First-principles data

* trigonal Ge₂Te₃ [P-31m]: HSE06+D3 (remark: without scattering by electrons) lattice thermal conductivity κ_a at 300 K (Boltzmann transport, HSE06 hybrid functional) 2.13 W/m-K, b-axis lattice thermal conductivity at 300 K (HSE06, phonon BTE) 2.13 W/m-K, lattice thermal cond. κ_latt ∥ c (T = 300 K, HSE06, Boltzmann eq.) 1.53 W/m-K, phonon thermal conductivity in the direction of highest conductivity at 300 K from HSE06 Boltzmann transport calculations 2.13 W/m-K, HSE06-BTE average κ_lat at 300 K with no isotope scattering 1.95 W/m-K
* tetragonal BeZn₃Se₄ [I-42m]: HSE06 lattice thermal conductivity κ_a at 300 K (Boltzmann transport, HSE06 hybrid functional) 15.21 W/m-K, b-axis lattice thermal conductivity at 300 K (HSE06, phonon BTE) 15.21 W/m-K, lattice thermal cond. κ_latt ∥ c (T = 300 K, HSE06, Boltzmann eq.) 14.89 W/m-K, phonon mean free path at 50% cumulative lattice thermal conductivity at 300 K (BTE, HSE06) 161.5 nm, HSE06-BTE average κ_lat at 300 K with no isotope scattering 16.09 W/m-K, 4-phonon scattering normalised by total scattering for heat-transporting modes at 300 K (phonon Boltzmann equation, HSE06 hybrid DFT) 12.2 %
* orthorhombic GaMg₂SbN₄ [Pmn2₁]: HSE06 lattice thermal conductivity κ_a at 300 K (Boltzmann transport, HSE06 hybrid functional) 76.89 W/m-K, b-axis lattice thermal conductivity at 300 K (HSE06, phonon BTE) 50.38 W/m-K, lattice thermal cond. κ_latt ∥ c (T = 300 K, HSE06, Boltzmann eq.) 62.97 W/m-K, phonon mean free path at 50% cumulative lattice thermal conductivity at 300 K (BTE, HSE06) 336.3 nm, HSE06-BTE average κ_lat at 300 K with no isotope scattering 66.42 W/m-K, 4-phonon scattering normalised by total scattering for heat-transporting modes at 300 K (phonon Boltzmann equation, HSE06 hybrid DFT) 2.4 %
* double perovskite RuGdSr₂O₆: HSE06 (remark: without scattering by spins) lattice thermal conductivity κ_a at 300 K (Boltzmann transport, HSE06 hybrid functional) 2.61 W/m-K, b-axis lattice thermal conductivity at 300 K (HSE06, phonon BTE) 2.69 W/m-K, lattice thermal cond. κ_latt ∥ c (T = 300 K, HSE06, Boltzmann eq.) 2.58 W/m-K, HSE06-BTE average κ_lat at 300 K with no isotope scattering 2.72 W/m-K, phonon thermal conductivity in the direction of highest conductivity at 300 K from HSE06 Boltzmann transport calculations 2.98 W/m-K
* inverse spinel zinc orthostannate [Imma]: HSE06 lattice thermal conductivity κ_a at 300 K (Boltzmann transport, HSE06 hybrid functional) 11.02 W/m-K, b-axis lattice thermal conductivity at 300 K (HSE06, phonon BTE) 14.26 W/m-K, lattice thermal cond. κ_latt ∥ c (T = 300 K, HSE06, Boltzmann eq.) 10.83 W/m-K, phonon mean free path at 50% cumulative lattice thermal conductivity at 300 K (BTE, HSE06) 131.0 nm, HSE06-BTE average κ_lat at 300 K with no isotope scattering 12.24 W/m-K, 4-phonon scattering normalised by total scattering for heat-transporting modes at 300 K (phonon Boltzmann equation, HSE06 hybrid DFT) 7.0 %
* tetragonal Ga₄GeSb₂Se [I-42m]: HSE06 lattice thermal conductivity κ_a at 300 K (Boltzmann transport, HSE06 hybrid functional) 8.59 W/m-K, b-axis lattice thermal conductivity at 300 K (HSE06, phonon BTE) 8.59 W/m-K, lattice thermal cond. κ_latt ∥ c (T = 300 K, HSE06, Boltzmann eq.) 7.47 W/m-K, phonon mean free path at 50% cumulative lattice thermal conductivity at 300 K (BTE, HSE06) 84.2 nm, HSE06-BTE average κ_lat at 300 K with no isotope scattering 8.34 W/m-K, 4-phonon scattering normalised by total scattering for heat-transporting modes at 300 K (phonon Boltzmann equation, HSE06 hybrid DFT) 9.4 %
* Tb3GaTe2 [Immm]: HSE06 (remark: without scattering by electrons; metallic, and in good metals electrons carry most of the heat; the lattice part leaves out scattering by electrons, so may be too high) lattice thermal conductivity κ_a at 300 K (Boltzmann transport, HSE06 hybrid functional) 10.68 W/m-K, b-axis lattice thermal conductivity at 300 K (HSE06, phonon BTE) 12.22 W/m-K, lattice thermal cond. κ_latt ∥ c (T = 300 K, HSE06, Boltzmann eq.) 9.86 W/m-K, HSE06-BTE average κ_lat at 300 K with no isotope scattering 11.03 W/m-K, phonon thermal conductivity in the direction of highest conductivity at 300 K from HSE06 Boltzmann transport calculations 12.22 W/m-K
* tetragonal AlHg₂AgTe₄ [I-42m]: HSE06 lattice thermal conductivity κ_a at 300 K (Boltzmann transport, HSE06 hybrid functional) 1.25 W/m-K, b-axis lattice thermal conductivity at 300 K (HSE06, phonon BTE) 1.25 W/m-K, lattice thermal cond. κ_latt ∥ c (T = 300 K, HSE06, Boltzmann eq.) 1.12 W/m-K, phonon mean free path at 50% cumulative lattice thermal conductivity at 300 K (BTE, HSE06) 123.0 nm, HSE06-BTE average κ_lat at 300 K with no isotope scattering 1.21 W/m-K, 4-phonon scattering normalised by total scattering for heat-transporting modes at 300 K (phonon Boltzmann equation, HSE06 hybrid DFT) 28.7 %
* monoclinic Cd₂K₃SbO₆ [C2/m]: HSE06 lattice thermal conductivity κ_a at 300 K (Boltzmann transport, HSE06 hybrid functional) 3.93 W/m-K, b-axis lattice thermal conductivity at 300 K (HSE06, phonon BTE) 3.67 W/m-K, lattice thermal cond. κ_latt ∥ c (T = 300 K, HSE06, Boltzmann eq.) 2.87 W/m-K, phonon mean free path at 50% cumulative lattice thermal conductivity at 300 K (BTE, HSE06) 23.4 nm, HSE06-BTE average κ_lat at 300 K with no isotope scattering 3.49 W/m-K, 4-phonon scattering normalised by total scattering for heat-transporting modes at 300 K (phonon Boltzmann equation, HSE06 hybrid DFT) 11.0 %
* KSbP2S6 [P21]: HSE06 lattice thermal conductivity κ_a at 300 K (Boltzmann transport, HSE06 hybrid functional) 0.43 W/m-K, b-axis lattice thermal conductivity at 300 K (HSE06, phonon BTE) 0.41 W/m-K, lattice thermal cond. κ_latt ∥ c (T = 300 K, HSE06, Boltzmann eq.) 0.33 W/m-K, phonon mean free path at 50% cumulative lattice thermal conductivity at 300 K (BTE, HSE06) 9.5 nm, HSE06-BTE average κ_lat at 300 K with no isotope scattering 0.39 W/m-K, 4-phonon scattering normalised by total scattering for heat-transporting modes at 300 K (phonon Boltzmann equation, HSE06 hybrid DFT) 15.6 %
* tetragonal BeZnSi₂N₄ [I-4]: HSE06 lattice thermal conductivity κ_a at 300 K (Boltzmann transport, HSE06 hybrid functional) 49.51 W/m-K, b-axis lattice thermal conductivity at 300 K (HSE06, phonon BTE) 49.51 W/m-K, lattice thermal cond. κ_latt ∥ c (T = 300 K, HSE06, Boltzmann eq.) 62.18 W/m-K, phonon mean free path at 50% cumulative lattice thermal conductivity at 300 K (BTE, HSE06) 222.9 nm, HSE06-BTE average κ_lat at 300 K with no isotope scattering 59.25 W/m-K, 4-phonon scattering normalised by total scattering for heat-transporting modes at 300 K (phonon Boltzmann equation, HSE06 hybrid DFT) 2.0 %
* tetragonal Ga₃CuAs₂Se₂ [P-4m2]: HSE06 lattice thermal conductivity κ_a at 300 K (Boltzmann transport, HSE06 hybrid functional) 11.57 W/m-K, b-axis lattice thermal conductivity at 300 K (HSE06, phonon BTE) 11.57 W/m-K, lattice thermal cond. κ_latt ∥ c (T = 300 K, HSE06, Boltzmann eq.) 6.09 W/m-K, phonon mean free path at 50% cumulative lattice thermal conductivity at 300 K (BTE, HSE06) 151.5 nm, HSE06-BTE average κ_lat at 300 K with no isotope scattering 9.87 W/m-K, 4-phonon scattering normalised by total scattering for heat-transporting modes at 300 K (phonon Boltzmann equation, HSE06 hybrid DFT) 12.1 %
* tetragonal germanium dioxide [I-42d]: HSE06 lattice thermal conductivity κ_a at 300 K (Boltzmann transport, HSE06 hybrid functional) 11.19 W/m-K, b-axis lattice thermal conductivity at 300 K (HSE06, phonon BTE) 11.19 W/m-K, lattice thermal cond. κ_latt ∥ c (T = 300 K, HSE06, Boltzmann eq.) 8.05 W/m-K, phonon mean free path at 50% cumulative lattice thermal conductivity at 300 K (BTE, HSE06) 22.5 nm, HSE06-BTE average κ_lat at 300 K with no isotope scattering 10.27 W/m-K, 4-phonon scattering normalised by total scattering for heat-transporting modes at 300 K (phonon Boltzmann equation, HSE06 hybrid DFT) 42.9 % [experimental value: GeO2 (P42/mnm): thermal conductivity = 52.9 W/(m K) (film, 1100 nm, along c, 300 K, time-domain thermoreflectance)]
* spinel iron orthogermanate: HSE06 (remark: without scattering by spins, k-mesh untested) lattice thermal conductivity κ_a at 300 K (Boltzmann transport, HSE06 hybrid functional) 11.88 W/m-K, b-axis lattice thermal conductivity at 300 K (HSE06, phonon BTE) 11.88 W/m-K, lattice thermal cond. κ_latt ∥ c (T = 300 K, HSE06, Boltzmann eq.) 10.77 W/m-K, HSE06-BTE average κ_lat at 300 K with no isotope scattering 11.60 W/m-K, phonon thermal conductivity in the direction of highest conductivity at 300 K from HSE06 Boltzmann transport calculations 11.88 W/m-K
* CaGd2Te4 [P2/m]: HSE06 (remark: without scattering by spins) lattice thermal conductivity κ_a at 300 K (Boltzmann transport, HSE06 hybrid functional) 2.49 W/m-K, b-axis lattice thermal conductivity at 300 K (HSE06, phonon BTE) 3.16 W/m-K, lattice thermal cond. κ_latt ∥ c (T = 300 K, HSE06, Boltzmann eq.) 1.84 W/m-K, HSE06-BTE average κ_lat at 300 K with no isotope scattering 2.44 W/m-K, phonon thermal conductivity in the direction of highest conductivity at 300 K from HSE06 Boltzmann transport calculations 3.16 W/m-K
* rhombohedral ScAsO₃ [R3m]: HSE06 lattice thermal conductivity κ_a at 300 K (Boltzmann transport, HSE06 hybrid functional) 13.92 W/m-K, b-axis lattice thermal conductivity at 300 K (HSE06, phonon BTE) 13.92 W/m-K, lattice thermal cond. κ_latt ∥ c (T = 300 K, HSE06, Boltzmann eq.) 9.69 W/m-K, phonon mean free path at 50% cumulative lattice thermal conductivity at 300 K (BTE, HSE06) 88.4 nm, HSE06-BTE average κ_lat at 300 K with no isotope scattering 12.51 W/m-K, 4-phonon scattering normalised by total scattering for heat-transporting modes at 300 K (phonon Boltzmann equation, HSE06 hybrid DFT) 7.8 %
* zinc-blende Ge₀.₅Si₀.₅ [F-43m]: HSE06 lattice thermal conductivity κ_a at 300 K (Boltzmann transport, HSE06 hybrid functional) 136.17 W/m-K, b-axis lattice thermal conductivity at 300 K (HSE06, phonon BTE) 136.17 W/m-K, lattice thermal cond. κ_latt ∥ c (T = 300 K, HSE06, Boltzmann eq.) 136.17 W/m-K, phonon mean free path at 50% cumulative lattice thermal conductivity at 300 K (BTE, HSE06) 896.0 nm, HSE06-BTE average κ_lat at 300 K with no isotope scattering 204.05 W/m-K, 4-phonon scattering normalised by total scattering for heat-transporting modes at 300 K (phonon Boltzmann equation, HSE06 hybrid DFT) 11.1 %
* tetragonal Al₃CuSb₂Se₂ [P-4m2]: HSE06 lattice thermal conductivity κ_a at 300 K (Boltzmann transport, HSE06 hybrid functional) 8.65 W/m-K, b-axis lattice thermal conductivity at 300 K (HSE06, phonon BTE) 8.65 W/m-K, lattice thermal cond. κ_latt ∥ c (T = 300 K, HSE06, Boltzmann eq.) 5.39 W/m-K, phonon mean free path at 50% cumulative lattice thermal conductivity at 300 K (BTE, HSE06) 159.2 nm, HSE06-BTE average κ_lat at 300 K with no isotope scattering 7.62 W/m-K, 4-phonon scattering normalised by total scattering for heat-transporting modes at 300 K (phonon Boltzmann equation, HSE06 hybrid DFT) 16.3 %
* alpha-gallium oxide [R-3c]: HSE06 lattice thermal conductivity κ_a at 300 K (Boltzmann transport, HSE06 hybrid functional) 13.55 W/m-K, b-axis lattice thermal conductivity at 300 K (HSE06, phonon BTE) 13.55 W/m-K, lattice thermal cond. κ_latt ∥ c (T = 300 K, HSE06, Boltzmann eq.) 16.18 W/m-K, phonon mean free path at 50% cumulative lattice thermal conductivity at 300 K (BTE, HSE06) 52.7 nm, HSE06-BTE average κ_lat at 300 K with no isotope scattering 14.54 W/m-K, 4-phonon scattering normalised by total scattering for heat-transporting modes at 300 K (phonon Boltzmann equation, HSE06 hybrid DFT) 5.0 % [experimental value: Ga2O3 (β, C2/m): thermal conductivity = 21 W/(m K), thermal conductivity = 0.2 W/(cm K)]
* tetragonal Zn₂GeSe₄ [I-42m]: HSE06 lattice thermal conductivity κ_a at 300 K (Boltzmann transport, HSE06 hybrid functional) 5.44 W/m-K, b-axis lattice thermal conductivity at 300 K (HSE06, phonon BTE) 5.44 W/m-K, lattice thermal cond. κ_latt ∥ c (T = 300 K, HSE06, Boltzmann eq.) 9.03 W/m-K, phonon mean free path at 50% cumulative lattice thermal conductivity at 300 K (BTE, HSE06) 87.5 nm, HSE06-BTE average κ_lat at 300 K with no isotope scattering 6.82 W/m-K, 4-phonon scattering normalised by total scattering for heat-transporting modes at 300 K (phonon Boltzmann equation, HSE06 hybrid DFT) 9.5 %
* monoclinic BiSb₃O₉ [P2₁/m]: HSE06 lattice thermal conductivity κ_a at 300 K (Boltzmann transport, HSE06 hybrid functional) 4.96 W/m-K, b-axis lattice thermal conductivity at 300 K (HSE06, phonon BTE) 7.17 W/m-K, lattice thermal cond. κ_latt ∥ c (T = 300 K, HSE06, Boltzmann eq.) 4.96 W/m-K, phonon mean free path at 50% cumulative lattice thermal conductivity at 300 K (BTE, HSE06) 33.0 nm, HSE06-BTE average κ_lat at 300 K with no isotope scattering 5.71 W/m-K, 4-phonon scattering normalised by total scattering for heat-transporting modes at 300 K (phonon Boltzmann equation, HSE06 hybrid DFT) 6.4 %
* YPS [Pnma]: HSE06 lattice thermal conductivity κ_a at 300 K (Boltzmann transport, HSE06 hybrid functional) 7.45 W/m-K, b-axis lattice thermal conductivity at 300 K (HSE06, phonon BTE) 9.38 W/m-K, lattice thermal cond. κ_latt ∥ c (T = 300 K, HSE06, Boltzmann eq.) 3.88 W/m-K, phonon mean free path at 50% cumulative lattice thermal conductivity at 300 K (BTE, HSE06) 26.7 nm, HSE06-BTE average κ_lat at 300 K with no isotope scattering 6.94 W/m-K, 4-phonon scattering normalised by total scattering for heat-transporting modes at 300 K (phonon Boltzmann equation, HSE06 hybrid DFT) 4.6 %
* Al4SiO8 [C2/m]: HSE06 lattice thermal conductivity κ_a at 300 K (Boltzmann transport, HSE06 hybrid functional) 17.25 W/m-K, b-axis lattice thermal conductivity at 300 K (HSE06, phonon BTE) 42.67 W/m-K, lattice thermal cond. κ_latt ∥ c (T = 300 K, HSE06, Boltzmann eq.) 22.50 W/m-K, phonon mean free path at 50% cumulative lattice thermal conductivity at 300 K (BTE, HSE06) 49.3 nm, HSE06-BTE average κ_lat at 300 K with no isotope scattering 28.28 W/m-K, 4-phonon scattering normalised by total scattering for heat-transporting modes at 300 K (phonon Boltzmann equation, HSE06 hybrid DFT) 3.4 %
* chalcopyrite copper aluminum disulfide [I-42d]: HSE06 lattice thermal conductivity κ_a at 300 K (Boltzmann transport, HSE06 hybrid functional) 5.99 W/m-K, b-axis lattice thermal conductivity at 300 K (HSE06, phonon BTE) 5.99 W/m-K, lattice thermal cond. κ_latt ∥ c (T = 300 K, HSE06, Boltzmann eq.) 6.12 W/m-K, phonon mean free path at 50% cumulative lattice thermal conductivity at 300 K (BTE, HSE06) 196.5 nm, HSE06-BTE average κ_lat at 300 K with no isotope scattering 6.06 W/m-K, 4-phonon scattering normalised by total scattering for heat-transporting modes at 300 K (phonon Boltzmann equation, HSE06 hybrid DFT) 15.2 %